compound	symmetry	case	functional	result	experiment
Ga4BNP4	Cm	-	DFT (r2SCAN)	hole effective mass (harmonic mean over directions) 0.252 m₀	-
Sr2Ir3Ge	R-3m	-	HISS	calculated energy gap 0.00 eV	-
normal spinel MgAl2O4	-	-	PET-OMAD-S (machine-learned potential)	mean atomic volume 9.5 Å³ per atom	volume 9.87 Å³/atom (diffraction)
Tl2HSeBr	P21/m	-1.2% biaxial strain in the (001) plane	DFT (r2SCAN)	lowest zone-center optical phonon frequency (negative if imaginary) 23.03 1/cm; mean clamped-ion dielectric constant 6.140; mean long-wavelength refractive index 2.478	-